Task: estimate the DFT-PBEsol result for CdNi₂O₄ (Fd3̄m, No. 227).
Answer: net moment 0.28 μB/atom

Q: What does HSE06@PBE give for K₄SeTe (R3̄m, No. 166)?
A: The calculated band gap is 2.80 eV.

Q: What does HSE03 give for Li9BiSb2 (Immm) (remark: doubtful: it includes the strain energy of another functional's geometry)?
A: The energy of mixing from Li3Sb and Li3Bi in the Fm-3m structure is 1.616 meV/atom.

Task: estimate the DFT (r2SCAN) result for a (001)-oriented surface of rock-salt magnesium selenide (thickness t = 8.2 Å).
Answer: ionization energy 5.61 eV

Task: estimate the r2SCAN+D3(BJ) result for a 2D sheet of Hf₄ZrSe₁₀ (C2/m, No. 12) (1-layer-thick film).
Answer: electron affinity 5.00 eV

Task: estimate the PBE+D3(BJ) result for Ga2Al13SiAs16 (Fmm2).
Answer: calculated widest gap near the Fermi level 1.448 eV and calculated gap between filled and empty levels 0.000 eV

Task: estimate the PET-OMat-S (machine-learned potential) result for a (110)-oriented surface of CaC2-type lanthanum carbide (thickness t = 5.6 Å).
Answer: surface energy 0.55 J/m2

Q: What does DFT-PBEsol give for the neutral point defect v_Si (site 7 of 7) in SnGe₂Si₇ (Cm, No. 8) (supercell size: 30 atoms, reference: pure elements) (remark: doubtful: it includes the strain energy of another functional's geometry)?
A: The defect formation energy is 2.64 eV.

Task: estimate the DFT (LDA) result for a (010)-oriented surface of GeSc₂Se₂Te₂ (Imm2, No. 44) (thickness t = 8.6 Å).
Answer: electron affinity 4.46 eV

Q: What does GFN1-xTB (tight binding) give for In₃GaN₄ (P4̄3m, No. 215)?
A: The volume is 16.1 Å³/atom.

Q: What does WC give for a (111)-oriented surface of L12 PdCu₃ (Pm3̄m, No. 221) (thickness t = 8.6 Å)?
A: The density of states within about 0.2 eV of the Fermi level is 0.324 states/eV per atom.

Task: estimate the PET-OMat-S (machine-learned potential) result for the (001) surface of NiS (Fm-3m) (4.7 Å film).
Answer: surface energy 0.20 J/m2

Q: What does DFT-PBEsol give for ZrCuSiP (P4/nmm, No. 129)?
A: The energy of formation is -0.82 eV/atom.

Task: estimate the DFT (r2SCAN) result for a 2D sheet of MoSTe (R3m, No. 160) (2L) (remark: doubtful).
Answer: ionization energy 3.40 eV

Task: estimate the DFT (r2SCAN) result for HfZrTi₂Si₃Ge (Pm, No. 6).
Answer: calculated band gap 0.00 eV

Q: What does SevenNet-0 (machine-learned potential) give for Nb2Mn (P-3m1)?
A: The energy of formation is 0.05 eV/atom.

Task: estimate the RPBE result for hcp cobalt metal (P6₃/mmc, No. 194).
Answer: density of states within about 0.2 eV of the Fermi level 0.841 states/eV per atom, spin polarisation near the Fermi level -64.32 % and largest spin moment on one atom 1.615 μB
Experimentally, it has an ordered moment of 1.71 μB (powder, for Co).

Q: What does HSE06@PBE give for the neutral point defect Ga_Al in GaAlSb₂ (R3m, No. 160) (28-atom supercell)?
A: The calculated widest gap near the Fermi level is 0.776 eV and the calculated gap between filled and empty levels is 0.776 eV.

Q: What does HSE06@PBE give for a sheet of Bi2S3 (R-3m) (1 layer)?
A: The electron affinity is 5.07 eV.

Q: What does DFT-PBEsol give for a (010)-oriented surface of VTaNbC₃ (Imm2, No. 44) (thickness t = 6.6 Å)?
A: The work function is 3.75 eV.

Q: What does DFT (LDA) give for Rb₄HCl₃ (P4/mmm, No. 123)?
A: The calculated smallest direct gap is 3.262 eV.

Task: estimate the DFT-PBEsol result for a neutral V vacancy in VGe3 (Pm-3n) (32-atom cell, Ge-rich).
Answer: defect formation energy 1.50 eV

Task: estimate the DFT-PBEsol result for the (010) surface of Hf2ZrCN2 (Imm2) (4.5 Å film).
Answer: mean distance to the nearest neighbour 2.191 Å, distance between the film's outermost nuclei 2.364 Å and shortest distance between two atoms 2.159 Å

Task: estimate the SevenNet-l3i5 (machine-learned potential) result for the neutral point defect v_O (site 1 of 6) in HfZr₃O₈ (Amm2, No. 38) (supercell size: 24 atoms, reference: pure elements).
Answer: defect formation energy 6.08 eV